| Crystal | Symmetry | System | Functional | Remark | Bulk modulus [GPa] | lab value |
|---|---|---|---|---|---|---|
| trigonal CoRuCu | No. 156 | - | MACE-MPA-0 (machine-learned potential) | - | 195 | - |
| orthorhombic PtFe₅ | No. 65 | - | MACE-MPA-0 (machine-learned potential) | - | 205 | - |
| Cd5S2Se2Te | I-4m2 | - | PBEsol | - | 53 | - |
| orthorhombic Ti₃CN₂ | No. 63 | - | GFN1-xTB (tight binding) | - | 247 | - |
| NaBiF4 | R-3m | - | PET-MAD-S 1.6+D3(BJ) (machine-learned potential) | - | 50 | - |
| B1 InN | - | cell parameters taken from HfN | PBE | doubtful | 250 | unstrained InN (Fm-3m): bulk modulus = 170 GPa |
| Pt | Fm-3m | - | PBE | - | 252 | bulk modulus = 274.1 GPa (single crystal, 300 K, inelastic X-ray scattering) |
| PbSi2C3 | I-4m2 | - | PET-OMat-S (machine-learned potential) | - | 163 | - |
| orthorhombic HfTaW | No. 74 | - | SevenNet-0 (machine-learned potential) | - | 190 | - |
| MgZn4O5 | R3m | - | rigid-ion Morse (force field) | - | 145 | - |
| monoclinic Zn₂GeP₂Br₂ | No. 5 | - | PET-OMat-S+D3(BJ) (machine-learned potential) | - | 29 | - |
| tetragonal Ta₂NbC₃ | No. 139 | - | PBE | - | 316 | - |
| InCu7O4 | C2/m | - | PBEsol | - | 90 | - |
| trigonal ordered CdSe₀.₅Te₀.₅ | No. 156 | - | SevenNet-0 (machine-learned potential) | - | 36 | - |
| monoclinic Ba₈NBi₄F | No. 12 | - | PET-MAD-S 1.6 (machine-learned potential) | - | 30 | - |
| monoclinic ordered CuIn₀.₂₅Ga₀.₇₅O₂ | No. 12 | - | LDA | - | 172 | - |
| rhombohedral Na₂NbBiO₆ | No. 146 | - | MACE-MPA-0 (machine-learned potential) | - | 67 | - |
| tetragonal TiGaAl₂Sb₄ | No. 115 | - | PET-OMat-S (machine-learned potential) | - | 47 | - |
| rock-salt ZrN | - | - | PBEsol | - | 271 | bulk modulus = 248 GPa |
| TiHfCN | Cm | - | PET-MAD-S 1.6 (machine-learned potential) | - | 229 | - |
| LuIn3 | Pm-3m | - | r2SCAN+D3(BJ) | - | 65 | - |
| cubic LiRuGa₂ | No. 225 | - | PET-OMat-S (machine-learned potential) | - | 110 | - |
| orthorhombic ordered Sc₀.₅In₀.₅N | No. 33 | - | PET-MAD-S 1.6+D3(BJ) (machine-learned potential) | - | 134 | - |
| Ag2Se | Cmcm | started as Cmcm | r2SCAN | - | 30 | - |
| tetragonal Ti₂MoNi | No. 123 | - | MACE-MPA-0 (machine-learned potential) | - | 138 | - |
| trigonal PbSnC₂ | No. 156 | - | r2SCAN | - | 115 | - |
| trigonal ordered HgSe₀.₅Te₀.₅ | No. 156 | - | Stillinger-Weber (force field) | - | 46 | - |
| LaSc2BiO6 | R3 | - | MACE-MPA-0+D3(BJ) (machine-learned potential) | - | 114 | - |
| WZ GaAs | - | - | PBE+D3 | - | 65 | GaAs (cubic, F-43m): bulk modulus = 75 GPa |
| cubic K₂AgNiF₆ | No. 225 | - | SevenNet-0 (machine-learned potential) | - | 63 | - |
| trigonal Hg₃SSeTe | No. 156 | - | r2SCAN | - | 47 | - |
| wurtzite AlP | P63mc | - | PBE | - | 82 | AlP (F-43m): bulk modulus = 95 GPa |